Simulation summary

| formula | symmetry | system | measured | functional | remark | result |
|---|---|---|---|---|---|---|
| RuCuAl$_6$ | Fm$\bar{3}$m | - | - | r2SCAN | - | electron-phonon coupling constant λ 0.357; electrons' mean free path at 300 K 8.356 nm |
| AgCu3 | Cmmm | - | - | PBEsol | - | electron-phonon coupling constant λ 0.148; electrons' mean free path at 300 K 33.98 nm |
| CuPdIn | C2/m | - | - | r2SCAN | - | electron-phonon coupling constant λ 0.394; electrons' mean free path at 300 K 10.41 nm |
| rocksalt tantalum carbide | - | +1.6% biaxial strain in the (110) plane | unstrained TaC (Fm-3m): electron–phonon coupling constant = 0.62 | r2SCAN | doubtful | electron-phonon coupling constant λ 1.146; electrons' mean free path at 300 K 3.034 nm |
| CoNi$_3$Si$_8$ | Pm$\bar{3}$m | -2.25% uniaxial strain along [110], other dimensions held | - | r2SCAN | - | electron-phonon coupling constant λ 0.148; electrons' mean free path at 300 K 34.41 nm |
| VNiSi | C2/m | - | - | r2SCAN | - | electron-phonon coupling constant λ 0.378; electrons' mean free path at 300 K 3.703 nm |
| niobium nitride (NbN) | Cm | - | NbN (Fm-3m): electron–phonon coupling constant = 0.906 (by McMillan's formula) | PBEsol | - | electron-phonon coupling constant λ 0.523; electrons' mean free path at 300 K 3.730 nm |
| Zr4AuIn3 | P4/mmm | - | - | r2SCAN | doubtful: the k-mesh, or the interpolation on it, may be too coarse | electron-phonon coupling constant λ 0.382 |
| Hf$_2$Ta$_2$CN$_3$ | Pmmm | - | - | r2SCAN | - | electron-phonon coupling constant λ 1.181; electrons' mean free path at 300 K 2.892 nm |
| TiMoN$_2$ | Amm2 | on the lattice of WMoN2 | - | r2SCAN | doubtful | electron-phonon coupling constant λ 0.118; electrons' mean free path at 300 K 13.81 nm |
| Ti$_2$PtAl$_5$ | Cmmm | - | - | r2SCAN | - | electron-phonon coupling constant λ 0.191; electrons' mean free path at 300 K 12.64 nm |
| Pt$_2$CuZn | Cmmm | - | - | r2SCAN | - | electron-phonon coupling constant λ 0.162; electrons' mean free path at 300 K 25.17 nm |